DFT results

Calculations on half-Heusler FeTaSb with r²SCAN yield a density of 11.50 g/cm³, a mean distance to the nearest neighbour of 2.562 Å, a lattice constant a of 5.917 Å and a mean distance from the Ta site to its 4 nearest neighbours of 2.562 Å. As measured, it has a = 5.938 Å (cubic half-Heusler, ceramic, powder XRD). Calculations on TaZrHfN3 (space group #164) with GGA-PBEsol yield a density of 12.21 g/cm³, a mean distance to the nearest neighbour of 2.220 Å, a lattice constant a of 3.166 Å, a lattice constant c of 15.44 Å and a mean distance from the Ta site to its 6 nearest neighbours of 2.203 Å. Calculations on NbZrHfGeO8 (space group #82) with GGA-PBEsol yield a density of 7.346 g/cm³, a mean distance to the nearest neighbour of 1.914 Å, a lattice constant a of 4.957 Å, a lattice constant c of 10.36 Å and a mean distance from the Nb site to its 4 nearest neighbours of 1.959 Å. Calculations on AlLu3O6 (space group #6) with GGA-PBEsol yield a density of 8.376 g/cm³, a mean distance to the nearest neighbour of 2.039 Å, a lattice constant a of 6.060 Å, a lattice constant b of 3.414 Å, a lattice constant c of 6.603 Å and a β of the conventional cell of 109.9 °.